Simulation summary

DFT (r2SCAN) run on CuPt3Ca3 (Cmcm, orthorhombic), Cu-site Zn, 1 of 6 replaced finished: lattice constant a = 4.232 Å, cell parameter along the b axis = 10.24 Å, c = 13.80 Å, ⟨d⟩ from the doped site to its 4 NNs = 2.533 Å, ΔV_atom/V_atom = 0.293 %
DFT (r2SCAN) run on LiTiIrSi (F-43m) finished: lattice constant a = 5.955 Å
hybrid DFT (HSE06) run on Al8As3Sb5 (Pm, monoclinic) finished: lattice constant a = 5.974 Å, cell parameter along the b axis = 8.465 Å, c = 8.473 Å
DFT (r2SCAN) run on Ga2Rh2Y (Cmme, orthorhombic), Ga-site Al (4-fold site), 1 of 12 replaced finished: lattice constant a = 5.985 Å, cell parameter along the b axis = 5.985 Å, c = 9.900 Å, ⟨d⟩ from the doped site to its 4 NNs = 2.456 Å, ΔV_atom/V_atom = -0.047 %
DFT (r2SCAN) run on In8P4As3Sb (P3m1), Se substituting for As (site 3 of 3), 1 in 9 finished: lattice constant a = 4.294 Å, c = 28.12 Å, ⟨d⟩ from the doped site to its 4 NNs = 2.750 Å, ΔV_atom/V_atom = 0.644 %
DFT (PBEsol) run on Ru4YLa (F-43m, cubic) finished: lattice constant a = 7.534 Å
DFT (r2SCAN) run on TaVCSi (P-3m1, trigonal), C-site O (next to 6 V), 1 of 8 replaced finished: lattice constant a = 3.102 Å, c = 12.02 Å, ⟨d⟩ from the doped site to its 6 NNs = 2.123 Å, ΔV_atom/V_atom = 0.310 %
DFT (r2SCAN) run on H6AlO4I (C2/c, monoclinic), Al-site Si, 1 of 4 replaced finished: lattice constant a = 9.623 Å, c = 5.133 Å, ⟨d⟩ from the doped site to its 6 NNs = 1.791 Å, ΔV_atom/V_atom = -0.142 %
DFT (PBEsol) run on Y3Pt2Au3 (P31m), Zr substituting for Y, 1 in 9 finished: lattice constant a = 7.252 Å, c = 3.600 Å, ⟨d⟩ from the doped site to its 10 NNs = 2.932 Å, ΔV_atom/V_atom = -1.377 %
DFT (r2SCAN) run on Ru2SnPbO6 (R3, rhombohedral), Ru-site Cr (site 1 of 2), 1 of 6 replaced finished: lattice constant a = 5.471 Å, c = 14.09 Å, ⟨d⟩ from the doped site to its 6 NNs = 2.030 Å, ΔV_atom/V_atom = -0.841 %
DFT (PBEsol) run on Fe2B2O5 (P-1, triclinic) finished: lattice constant a = 3.062 Å, cell parameter along the b axis = 6.475 Å, c = 8.825 Å; vs experiment: a = 3.239, b = 6.168, c = 9.387 Å (single crystal, single-crystal X-ray diffraction, on the paper's own axes)
DFT (r2SCAN) run on AlYSi (I41md, tetragonal) finished: lattice constant a = 4.108 Å, c = 14.43 Å
DFT (PBEsol) run on In3Mg5Sr2 (C222, orthorhombic) finished: lattice constant a = 6.476 Å, cell parameter along the b axis = 6.509 Å, c = 13.27 Å
DFT (r2SCAN) run on Pd2Au3AgIn3 (P-62m) finished: lattice constant a = 7.909 Å, c = 3.009 Å
hybrid DFT (HSE06) run on Al2BaS4 (P4/nbm, tetragonal) finished: lattice constant a = 7.805 Å, c = 5.906 Å, density = 2.949 g cm⁻³, average nearest-neighbor distance = 2.403 Å, average distance from Ba to its 8 nearest neighbors = 3.297 Å
DFT (r2SCAN) run on Sn4AsSeS2 (P2/m, monoclinic) finished: lattice constant a = 7.117 Å, cell parameter along the b axis = 4.133 Å, c = 7.168 Å
DFT (r2SCAN) run on LiNbO3-type ZnGeO3 (R3c, rhombohedral), Zn-site Sc, 1 of 8 replaced finished: lattice constant a = 5.056 Å, c = 13.21 Å, ⟨d⟩ from the doped site to its 3 NNs = 2.036 Å, ΔV_atom/V_atom = 2.873 %
DFT (r2SCAN) run on Pd5Au2Zn2 (C2/m) finished: lattice constant a = 11.98 Å, cell parameter along the b axis = 4.014 Å, c = 6.006 Å, density = 12.88 g cm⁻³, average nearest-neighbor distance = 2.659 Å, interaxial angle β in the conventional cell = 109.3 deg
DFT (r2SCAN) run on Ni7Ca3Si2 (R-3m, rhombohedral) finished: lattice constant a = 5.164 Å, c = 22.73 Å, density = 5.573 g cm⁻³, average nearest-neighbor distance = 2.470 Å, average distance from Si to its 6 nearest neighbors = 2.286 Å
DFT (r2SCAN) run on R-phase FeBiO3, Fe-site Cr, 1 of 6 replaced finished: lattice constant a = 5.566 Å, c = 13.82 Å, ⟨d⟩ from the doped site to its 6 NNs = 1.995 Å, ΔV_atom/V_atom = -0.734 %
DFT (r2SCAN) run on La2RhBi4 (P-4m2) finished: lattice constant a = 4.650 Å, c = 9.929 Å
DFT (r2SCAN) run on M'-YTaO4 (P2/c), N substituting for O (3-fold site), 12.5% N finished: lattice constant a = 5.143 Å, cell parameter along the b axis = 5.505 Å, c = 5.330 Å, average distance from the dopant atom to the nearest neighboring atom = 1.951 Å, ΔV_atom/V_atom = 1.654 %
DFT (r2SCAN) run on Ti2Ni-type PtHf2 finished: lattice constant a = 12.45 Å; vs experiment: a = 12.461 Å (Ti2Ni type)
DFT (r2SCAN) run on Ga3In2P4As (Cm, monoclinic) finished: lattice constant a = 6.937 Å, cell parameter along the b axis = 4.005 Å, c = 16.64 Å